Simulation summary

Tl6TeO6 (R-3); r²SCAN; magnetization M 0.00 μB/atom
Ba₂InGaO₅ (Imma, orthorhombic), (1 4 1) surface; the study of adsorption in HSE06 (starting from r²SCAN's structures); F adsorption energy (HSE06) -0.74 eV
NbSe₅ (P1̄, triclinic); r²SCAN+rVV10; exfoliation energy 19.8 meV Å⁻²; exfoliation energy per unit area without the van der Waals term 4.92 meV Å⁻²
As₂TeSe₆ (C2/m, monoclinic); r²SCAN+rVV10; enthalpy of formation 0.00 eV per atom
Ca₃SbBr₃ (Pm3̄m, cubic), (1 1 0) surface; r²SCAN+rVV10; surface energy σ 0.56 J m⁻²
Hg₃BeSe₄ (I4̄2m, tetragonal), Zn interstitial (Znᵢ); r²SCAN+rVV10 (remark: with one Hg atom pushed out of its site); effective volume of one added zinc atom 13.7 Å3
Lu2Mn2O7 (Fd-3m); r²SCAN; shear modulus 126 GPa; modulus of elasticity 318 GPa
alpha-B (R-3m); r²SCAN; volume 7.2 Å³/atom [observed: volume = 7.32 Å³/atom (diffraction)]
MgMn2O(PO4)2 (Pnma); r²SCAN+U; bulk modulus K 74 GPa
Sr₂PdTiO₆ (R3̄, rhombohedral); r²SCAN; magnetization M 0.00 μB/atom
BaGdO₂ (R3̄m, rhombohedral); r²SCAN; enthalpy of formation -2.95 eV per atom
TiSn₁₅H₆₄ (P1, triclinic), (1 2̄ 1) surface; r²SCAN+rVV10; surface energy σ 0.08 J m⁻²